- Ta2VMoS8 in Pmm2: PBE+D3(BJ) formation energy -1.06 eV per atom
- yttrium copper telluride (YCuTe2) in P3m1, ε_biax = +1.2% in the (10-10) plane: PBEsol cell volume per atom 27.4 Å³ per atom
- B2 cobalt monoaluminide, pressurized to 5 GPa: PBE (remark: doubtful) Fermi velocity averaged over the Fermi surface 3.020 10⁵ m/s
- strontium silver silicide (SrAg2Si2) in I4/mmm, biaxially strained by +3% in the (001) plane, cell otherwise fixed: PET-MAD-S 1.6 (machine-learned potential) E_strain 16.42 meV atom⁻¹, average in-plane stress (tensile positive) 4.058 GPa
- HgZnTe2 in P3m1: PBE lowest q = 0 optical phonon frequency ν_opt (minus sign if imaginary) 24.93 cm^-1
- hcp aluminium, ε_biax = -0.5% in the (0001) plane: EAM (force field) E_strain 0.393 meV atom⁻¹, average in-plane stress (tensile positive) -0.746 GPa
- CdMgPI in P3m1: r2SCAN+D3(BJ) cell volume per atom 30.7 Å³ per atom
- caesium aluminate in Fd-3m: TPSS computed Eg^dir 4.752 eV
- Li8Te3O in Pm-3m: PBE electron effective mass 0.39 mₑ
- ReNbSSe3 in P3m1: rev-vdW-DF2 cell volume per atom 20.3 Å³ per atom
- TiBa2OF6 in Cc, uniaxial ε_[010] = +3%, ε⊥ = 0: PBEsol (remark: doubtful) electron effective mass 4.92 mₑ
- KLaFeBiO6 in F-43m: PBEsol cell volume per atom 13.2 Å³ per atom
- calcium palladium fluoride (CaPdF6) in R-3: RPBE cell volume per atom 14.9 Å³ per atom; vs experiment: volume 14.18 Å³/atom (diffraction)
- modified-fluorite ruthenium oxide, pressurized to 3 GPa: GFN1-xTB (tight binding) enthalpy difference with respect to the rutile structure 73.30 meV atom⁻¹
- CaCH2O3Cl in C2/m, +2% biaxial strain in the (001) plane: PBEsol a 9.969 Å, unit-cell parameter b 7.402 Å, c 6.978 Å, mass density 2.410 g cm⁻³, average nearest-neighbour interatomic distance 1.423 Å, minimum first-shell distance around O 1.000 Å; vs experiment: CaCH2O3Cl (C2/m): b = 7.38 Å (single crystal, 297 K, single-crystal X-ray diffraction, on the paper's own axes)
- willemite-II Si3N4 in I-43d, -0.5% biaxial strain in the (111) plane: GFN1-xTB (tight binding) cell volume per atom 10.4 Å³ per atom; vs experiment: unstrained Si3N4 (P63/m): volume 10.39 Å³/atom (150 K, diffraction)